Compound; Space group; System; Theory; Remark; Result; lab value
tetragonal Hf2Ti2VN5; I4/mmm; -; DFT-PBEsol; -; formation energy from the elements -1.76 eV per atom; -
orthorhombic VNbO4; Cmmm; uniaxial strain ∥ [100]: +2.4%, transverse dimensions constant; MACE-MPA-0 (machine-learned potential); -; "ΔE vs. the undeformed cell 8.100 meV/atom; applied uniaxial stress (σ > 0 for tension) 9.115 GPa"; -
Ba2AsVO6; P4/mmm; -; DFT-r2SCAN; doubtful; "mean density of states in a window of roughly ±0.2 eV centred on EF 0.182 states/eV per atom; spin polarisation near the Fermi level 57.92 %"; -
MoSeTe; -; sheet, -3% uniaxial strain along a shortest lattice vector; Stillinger-Weber (force field); without LO-TO splitting; highest-frequency Γ mode without LO–TO splitting 378 cm-1; -
hexagonal Ru2IrNi; P-6m2; -; PET-OMat-S (machine-learned potential); -; compression modulus 276 GPa; -
VSe2; -; isolated sheet, biaxial strain ε∥ = +1.6%; SevenNet-0 (machine-learned potential); not the ground state; minimum optical phonon frequency ω_min at the Γ point (imaginary modes negative) 113.1 cm-1; -
Ca2P; R-3m; -1% biaxial strain in the (0001) plane; r2SCAN+D3(BJ); -; V/N 33.7 Å^3/atom; -
tetragonal MoPt; P4/mmm; -; AM05; -; "mean density of states in a window of roughly ±0.2 eV centred on EF 0.930 states/eV per atom; ⟨vF⟩ 4.348 10⁵ m/s"; -
rock-salt HgS; -; -; DFT-PBE; -; "mean density of states in a window of roughly ±0.2 eV centred on EF 0.421 states/eV per atom; ⟨vF⟩ 5.470 10⁵ m/s"; -
hexagonal CsNiZn3F9; P-6c2; -; PBE+U; -; maximum atom-resolved spin moment 1.840 Bohr magnetons; -
trigonal Cs3Sb2Br9; P-3m1; +1% uniaxial strain along [1-100]; DFT-PBE; -; "cell length a 8.206 Å; cell parameter along the c axis 9.927 Å; theoretical density 3.930 g/cc; mean NN distance 3.043 Å; maximum distance from Cs to its first-shell neighbors 4.155 Å; average strain perpendicular to the loading direction -0.262 %"; unstrained Cs3Sb2Br9 (layered vacancy-ordered perovskite, P-3m1): a = 7.902, c = 9.712 Å (300 K, powder XRD)
tetragonal CoF2; P42/mnm; -3.6% (001) biaxial strain, out-of-plane dimension fixed; PBEsol+U; -; "maximum atom-resolved spin moment 2.724 Bohr magnetons; ΔE vs. the undeformed cell 24.16 meV/atom; average in-plane normal stress (+ tensile, − compressive) -10.08 GPa"; unstrained CoF2 (rutile, P42/mnm): ordered moment = 2.57 μB (powder, for Co, neutron diffraction)